Simulation summary

- Cd3SeTe2 (space group Imm2), +2.25% biaxial strain in the (001) plane, other dimensions held: HSE06@PBE calculated band gap 1.2 eV
- D03 Cu3Al (space group Fm-3m): LDA elastic stiffness constant C44 121.8 GPa, VRH Poisson's ratio 0.387
- GaInHgTe4 (space group I-4): r²SCAN (remark: without LO-TO splitting) top zone-centre optical mode 202 cm^-1
- aluminum tantalate (space group Cmmm), +3.6% shear deformation between [100] and [001]: HSE06@PBE calculated band gap 3.7 eV
- Ga2AlP3 (space group Cm), Cm order with 44% unlike pairs: WC calculated band gap 1.5 eV
- KYSi2O6 (space group P4/mmm), at 4 GPa: PET-OMat-S (machine-learned potential) volume 9 Å³ per atom
- Al2Ga3InP6 (space group Cm): GFN1-xTB (tight binding) Debye temperature from elastic constants 380.0 K
- Mn2YbSb2 (space group P-3m1), -1% equibiaxial strain in (0001): r2SCAN+rVV10 volume 25 Å³ per atom; vs measured: unstrained Mn2YbSb2 (P-3m1): volume = 26.35 Å³/atom (diffraction)
- TiZrSi2 (space group P-6m2): GGA-PBE density of states within about 0.2 eV of the Fermi energy 0.227 states/eV per atom
- manganese telluride (space group R-3m): LDA volume 22 Å³ per atom; vs measured: MnTe (P63/mmc): volume = 25.20 Å³/atom (diffraction)
- In4PAs3 (space group Pmm2): GFN1-xTB (tight binding) bulk elastic modulus 56 GPa
- Ga2InN2Sb (space group Imm2): PET-OMat-S (machine-learned potential) (remark: without LO-TO splitting) top zone-centre optical mode 600 cm^-1
- CrSi2 (space group P6422), +2.4% uniaxial strain along [0001], other dimensions held: r²SCAN wavenumber of the lowest-lying optical phonon at the Brillouin zone centre (negative if imaginary) 207.0 cm^-1
- PbIrTh (space group P-62m): r²SCAN calculated density 14.84 g/cc, average nearest-neighbor distance 2.953 Å, a-axis lattice constant 7.696 Å, c 4.134 Å, Ir-site bond length averaged over the 9 nearest neighbours 3.015 Å
- beta-quartz germanium dioxide (space group P6222): optB88-vdW volume 17 Å³ per atom; vs measured: GeO2 (P42/mnm): volume = 9.26 Å³/atom (diffraction)
- anatase-type tin dioxide (space group I41/amd), +2.4% equibiaxial strain in (001): revPBE+D3(BJ) wavenumber of the lowest-lying optical phonon at the Brillouin zone centre (negative if imaginary) 136.2 cm^-1, one-third of the trace of the high-frequency dielectric tensor 4.324, n_avg (long-wavelength limit, mean over directions) 2.079; vs measured: unstrained SnO2 (P42/mnm): electronic permittivity = 4.1 (approximate value); unstrained SnO2 (rutile, P42/mnm): refractive index = 1.9968 (tetragonal)